* SrCaO₂ [No. 166], -1.2% uniaxial strain along [0001]: LDA strain energy per atom 1.149 meV atom⁻¹, stress along the uniaxial loading direction (positive for tension) -2.069 GPa
* YSc₂F₉ [No. 65]: HSE03 calculated smallest valence-to-conduction band gap at the same k-point 8.700 eV
* wurtzite zinc telluride: LDA V/N 26.7 Å³/atom [experiment: volume 27.59 Å³/atom (diffraction)]
* CdZn₂O₃ [No. 44]: optB86b-vdW calculated smallest valence-to-conduction band gap at the same k-point 0.177 eV
* NbSi5C6 [P3m1], -0.8% biaxial strain in the (0001) plane: GFN1-xTB (tight binding) calculated energy band gap 0.00 eV
* TlGaF4 [I-4m2]: r²SCAN bulk modulus B0 27 GPa
* Ba₃ZrSn₂O₉ [No. 123], +2.4% biaxial strain in the (001) plane: GGA-PBE a 4.305 angstrom, c lattice constant 12.38 angstrom, mass density 6.405 g cm⁻³, mean nearest-neighbour distance 2.277 angstrom, shortest bond length from Ba to its first coordination sphere 2.959 angstrom, longest Ba–neighbour distance in the first coordination sphere 3.044 angstrom
* SrTi₂GeO₆ [No. 123], at 2 GPa: GGA-PBEsol V/N 11.4 Å³/atom
* ZrHfO₄ [No. 115], +2% biaxial strain in the (001) plane: AM05 V/N 11.4 Å³/atom
* GaAlAsSb [No. 160]: LDA (remark: doubtful: it includes the strain energy of another functional's geometry) formation energy -0.24 eV atom⁻¹
* MgZnSn2O6 [R3], +1% biaxial strain in the (11-20) plane: HSE06@PBE calculated energy band gap 3.45 eV
* GaAlN₂ [No. 31], +1.6% biaxial strain in the (001) plane: GGA-PBE longest Ga–neighbour distance in the first coordination sphere 2.001 angstrom, lattice strain Δd/d0 of the (001) planes -0.759 %